Simulation summary

RbAuCdS2 (Pcca, #54) by hybrid DFT (HSE06) -> V/N 28.6 Å³ per atom; vs observed: volume 27.03 Å³/atom (diffraction)
ZrPt2S2Te4 (P3m1) by OFR2 -> D(E) averaged from about 0.4 eV below to about 0.4 eV above E_F 0.404 states/eV per atom
Pd2Ag7 (P-62m, #189), Cd dopant on an Ag site (CdAg) (13-fold site), 1 of 21 replaced by PET-OMAD-S (machine-learned potential) -> substitution energy -0.61 eV
manganese aluminium boride (P4/mbm, #127), Ti dopant on a Mn site (TiMn), 1 of 12 replaced by DFT (PBEsol) -> D(E) averaged from about 0.4 eV below to about 0.4 eV above E_F 0.510 states/eV per atom, spin polarisation near the Fermi level 26.17 %, total magnetic moment per cell 4.527 μ_B, max. atomic spin moment m_s 0.645 μ_B
BiSbSSe2 (P2/m, #10) by PET-OMat-S+D3(BJ) (machine-learned potential) -> bulk modulus B_0 36 GPa
Zr3Al2O(001) surface (P4_132, #213), 5.5 Å thin film by DFT (LDA) -> electron affinity (EA) 3.65 eV
WAu4 (I4/m, #87) by DFT (PBEsol) -> D(E) averaged from about 0.4 eV below to about 0.4 eV above E_F 0.885 states/eV per atom
MgZnS2(010) surface (Pmc2_1, #26), 6.8 Å thin film by PBEsol+D3 -> theoretical E_gap 2.86 eV
Y2ZnIn(110) surface (P4/mmm, #123), 10.1 Å thin film by DFT (LDA) -> theoretical E_gap 0.00 eV
PtSeTe(010) surface (C2/m, #12), 9.9 Å thin film by mBEEF (remark: doubtful: it includes the strain energy of another functional's geometry) -> surface formation energy 0.82 J/m^2
Ti4AlSnC2 (P-6m2), neutral Al vacancy, 32-atom cell, from the pure elements by DFT (PBEsol) -> E_f 3.01 eV
Sc2MnC2 (C2/m, #12) by DFT (PBEsol) -> V/N 12.8 Å³ per atom